Simulation summary

r2SCAN gives Mg<sub>2</sub>SnPbS<sub>2</sub>Se<sub>2</sub> [Cm] a volume of 23.2 Å³ per atom.
HSE06 predicts that Ni3Sn-type La<sub>3</sub>Al has a volume of 31.3 Å³ per atom.
r2SCAN-L predicts that ordered ZnS<sub>0.5</sub>Se<sub>0.5</sub> [R3m] (+2% biaxial strain in the (0001) plane) has a volume of 21.8 Å³ per atom.
MACE-MPA-0 (machine-learned potential) gives HfNi<sub>2</sub>Cu [P4/mmm] a volume of 13.8 Å³ per atom.
r2SCAN gives AgCuAl<sub>4</sub> [R-3m] a volume of 17.1 Å³ per atom.
optB88-vdW predicts that MgZr<sub>2</sub>Rh [P4mm] (at 3 GPa) has a volume of 19.1 Å³ per atom.
HSE06 predicts that ScAgPtZn [F-43m] has a volume of 16.8 Å³ per atom.
PET-MAD-S 1.6 (machine-learned potential) gives MgZn2Te3 [P3m1] a volume of 30.1 Å³ per atom.
HSE06 gives Ti4RuPd [P4/mmm] a volume of 15.4 Å³ per atom.
SevenNet-0 (machine-learned potential) gives SnGe<sub>8</sub>Pb<sub>3</sub> [Pmm2] (at 1.5 GPa) (remark: doubtful: it relaxed to a cell whose proportions differ from the given one's by over 8%) a volume of 28.4 Å³ per atom.
Experiment gives InAs (F-43m) a volume of 27.79 Å³/atom (diffraction). PBEsol predicts that wurtzite InAs [P63mc] has a volume of 28.2 Å³ per atom.
r2SCAN gives Ag<sub>2</sub>HgHfSTe<sub>3</sub> [Cm] a volume of 31.2 Å³ per atom.